Simulation summary

At the PET-OMAD-S+D3(BJ) (machine-learned potential) level, TiAuIn (F-43m) (+3% biaxial strain in the (001) plane) shows a volume of 20.2 Å³/atom.

At the HSE06 level, GdSH (No. 194) shows a volume of 15.6 Å³/atom.

At the HSEsol+SOC level, ordered ZnGaSnSb2.5P0.5 (No. 5) shows a volume of 28.3 Å³/atom.

At the PBEsol level, Pt2B (No. 58) shows a volume of 12.9 Å³/atom.

In experiments on MgTiO3 (R-3), the volume is 10.26 Å³/atom (diffraction). At the PBEsol level, geikielite (MgTiO3) shows a volume of 10.2 Å³/atom.

As measured, LaAlO3 (Pm-3m) has a volume of 11.11 Å³/atom (diffraction). According to HSE06, LaAlO3 (No. 74) has a volume of 10.8 Å³/atom.

According to GAM, KGaSi (P-6m2) has a volume of 28.2 Å³/atom.

According to PET-OMAD-S (machine-learned potential), ordered YSb0.5As0.5 (No. 123) has a volume of 26.2 Å³/atom.

When unstrained As (R-3m) is measured, the volume is 21.33 Å³/atom (78 K, diffraction). According to r2SCAN+D3(BJ), gray As (R-3m) (-3% uniaxial strain along [11-20]) (remark: doubtful) has a volume of 21.8 Å³/atom.

According to r2SCAN, Cd6Se5S (P31m) has a volume of 28.3 Å³/atom.

At the r2SCAN level, RbAcTe2 (No. 194) shows a volume of 44.1 Å³/atom.

At the HSE06 level, TaTi3C2N2 (No. 139) shows a volume of 9.9 Å³/atom.

At the PBEsol level, ZrNbGe2O8 (No. 71) (P = 5 GPa) shows a volume of 10.6 Å³/atom.

At the r2SCAN level, NaAg3HfS4 (No. 215) shows a volume of 25.3 Å³/atom.

At the HISS level, PbGe2Si2 (No. 160) shows a volume of 24.3 Å³/atom.

In experiments on unstrained MnFe2Si (Fm-3m), the volume is 10.92 Å³/atom (diffraction). According to r2SCAN, MnFe2Si (Fm-3m) (-0.75% uniaxial strain along [001]) has a volume of 10.7 Å³/atom.

At the MACE-MPA-0 (machine-learned potential) level, Ca3InO (Pm-3m) (at 2 GPa) shows a volume of 22.8 Å³/atom.

At the MACE-MPA-0 (machine-learned potential) level, La2ZnAgGe2 (No. 187) shows a volume of 24.1 Å³/atom.

At the PBEsol level, layered LiMoO2 (No. 166) (P = 4 GPa) shows a volume of 8.6 Å³/atom.

According to MACE-MPA-0+D3(BJ) (machine-learned potential), IBrCl2 (No. 2) (remark: doubtful: it relaxed to a cell whose proportions differ from the given one's by over 8%) has a volume of 34.0 Å³/atom.

According to LDA, MgSnO2 (I4mm) has a volume of 16.5 Å³/atom.

According to r2SCAN, Al5N2PSbAs (Cm) (remark: doubtful: it relaxed to a cell whose proportions differ from the given one's by over 8%) has a volume of 17.1 Å³/atom.

At the BEEF-vdW level, RhB (No. 109) shows a volume of 10.5 Å³/atom.

According to HSE06, cubic Ni4N (remark: doubtful: the cells may be in different spin or electronic states, so their differences needn't come from the stated change) has a volume of 10.5 Å³/atom.